Compound  Space group  System  lab value  Functional  Result
trirutile magnesium ditantalate  -  +1.6% uniaxial strain along [110]  unstrained MgTa2O6 (tri-rutile, P42/mnm): a = 4.719, c = 9.2 Å (powder, diffraction)  DFT-HSE06  lattice parameter along the a axis 4.762 Å; c lattice constant 9.142 Å; mass density 7.724 g/cm³; mean nearest-neighbour distance 1.987 Å; shortest bond length from Mg to its first coordination sphere 2.083 Å; maximum distance from Mg to its first-shell neighbors 2.131 Å
BaZnLa2O5  Immm  -  BaZnLa2O5 (I4/mcm): volume = 15.38 Å³/atom (diffraction)  OFR2  average volume per atom 15 A^3/atom